DFT results

[hybrid DFT (HSE06)] ZnPdO2 (R-3m, No. 166): computed electronic band gap = 0.00 eV
[PET-OMat-S (machine-learned potential)] Zn4Cd4Se7Te (Pmm2, No. 25): volume per atom = 27.4 Å^3/atom
[LAK] Fe3Mo (Pm-3n) (remark: doubtful): volume per atom = 13.7 Å^3/atom
[PBEsol+DMFT] B2 RuV: maximum PM-phase persistent d-shell moment = 0.454 Bohr magnetons, maximum instantaneous local moment of a d shell = 1.889 Bohr magnetons, mass enhancement factor = 1.383
[DFT-PBEsol] TiMoNiRu5 (Pmm2), on the lattice of TiMoNiAl5: reflectance R at λ = 589 nm = 69.73 %, refractive index n (λ = 589 nm) = 3.805, extinction coefficient k at 589 nm = 5.216, refractive index n (λ = 193 nm) = 0.690, extinction coefficient k at 193 nm = 2.427
[TASK] GaAlZnSe2Te2 (C2, No. 5): computed electronic band gap = 2.24 eV
[rVV10] C10H7I2NO3S (P-1, No. 2): volume per atom = 12.9 Å^3/atom
[SCAN] CaBaTe2 (P4/mmm, No. 123): volume per atom = 38.9 Å^3/atom
[vdW-DF-cx] Zn2InSb2 (I4/mmm), -1.2% biaxial strain in the (110) plane: volume per atom = 24.0 Å^3/atom
[MACE-MPA-0 (machine-learned potential)] Ti6GaN (R-3): min. optical phonon freq. at Γ (imag. as negative) = 94.28 cm^-1
[HSE06+D3] In6TeSe2S3 (P3m1, No. 156), under uniaxial strain of -3% in the [11-20] direction: cell parameter a = 3.995 angstrom, c lattice constant = 25.74 angstrom, calculated density = 5.098 g/cm^3, mean distance to the closest neighbouring atom = 2.599 angstrom, shortest bond length from In to its first coordination sphere = 2.529 angstrom, maximum first-shell bond length around indium = 2.797 angstrom
[DFT (r2SCAN)] CuV3 (Pm-3m, No. 221): computed electronic band gap = 0.00 eV
[DFT (LDA)] AlHfS2 (R-3m, No. 166), same cell size and shape as HfInS2: density of states N(E) averaged over approximately E_F ± 0.2 eV = 0.439 states/eV per atom, mean magnitude of the group velocity on the Fermi surface = 5.633 10⁵ m/s
[DFT-PBEsol] AlVO3 (P6_3/mmc, No. 194), moments alternating up-down-up-down: computed electronic band gap = 0.00 eV
[hybrid DFT (HSE06)] FeGeO2 (P4/nmm, No. 129) (remark: not the ground state): net magnetization = 1.00 μB per atom
[DFT-PBEsol] Al2Mn3Si (Cmmm, No. 65), same cell size and shape as Mn3Al2Ge: net magnetization = 1.07 μB per atom
[DFT-PBEsol] Co2SbPO6 (Cmcm) (remark: not the ground state): largest on-site spin moment = 2.575 Bohr magnetons
[r2SCAN+rVV10] Cr2Te2BrI (Pmm2, No. 25), NM calculation: density of states N(E) averaged over approximately E_F ± 0.4 eV = 1.454 states/eV per atom, ΔE vs. ferromagnetic start = 2209 meV per Cr atom
[GLLB-SC] CdCN2 (R-3m, No. 166), (0001) biaxial strain, ε_∥ = -2.4%, ε_⊥ = 0: computed lowest direct band-gap energy E_dir = 4.129 eV
[DFT (LDA)] MgC2 (P4_2/mnm, No. 136), biaxial ε_∥ = -0.8%, (001) plane: volume per atom = 12.1 Å^3/atom
[DFT-PBEsol] WO3 (Pbcn, No. 60), biaxial ε_∥ = -3%, (001) plane: energy relative to the unstrained structure = 5.874 meV/atom, mean in-plane stress (negative in compression) = -2.005 GPa
[DFT-PBEsol] FeRuP4 (P2/m, No. 10): volume per atom = 13.3 Å^3/atom
[DFT-PBEsol] HgPbBaO2Cl2 (Cm, No. 8), same cell size and shape as BaPbHgO2Br2: computed lowest direct band-gap energy E_dir = 2.980 eV
[DFT (r2SCAN)] GdPdGa (P-62m) (remark: without LO-TO splitting): highest optical phonon frequency at Γ = 181 cm^-1
[EAM (force field)] Ni3Pt5Co2 (C2/m, No. 12), biaxial ε_∥ = +0.8%, (001) plane: volume per atom = 12.8 Å^3/atom
[r2SCAN+D4] BTe (P-3m1): volume per atom = 21.3 Å^3/atom
[DFT (r2SCAN)] Sr3SiO (Imma, No. 74), (100) biaxial strain, ε_∥ = +1%, ε_⊥ = 0: computed electronic band gap = 0.44 eV [experiment: Sr3SiO (Pnma): optical gap = 0.84 eV (from a Tauc plot for a direct gap, at room temperature, by diffuse reflectance, on a pressed powder)]
[hybrid DFT (HSE06)] ZnLu2Si2 (Immm, No. 71): volume per atom = 19.2 Å^3/atom
[DFT-PBEsol] Cu2BaO2 (I4_1/amd, No. 141): CBM effective mass = 0.34 m_e
[PET-OMat-S (machine-learned potential)] CaSr4S5 (I4/mmm, No. 139): min. optical phonon freq. at Γ (imag. as negative) = 53.97 cm^-1
[PET-MAD-S 1.6+D3(BJ) (machine-learned potential)] Zn4MgSe4Te (Imm2, No. 44), biaxial ε_∥ = -3.6%, (001) plane: energy relative to the unstrained structure = 14.87 meV/atom, mean in-plane stress (negative in compression) = -2.882 GPa
[DFT-PBEsol] double perovskite YBa2SbO6, shear strain of +6.75% between the [110] and [001] directions: CBM effective mass = 0.41 m_e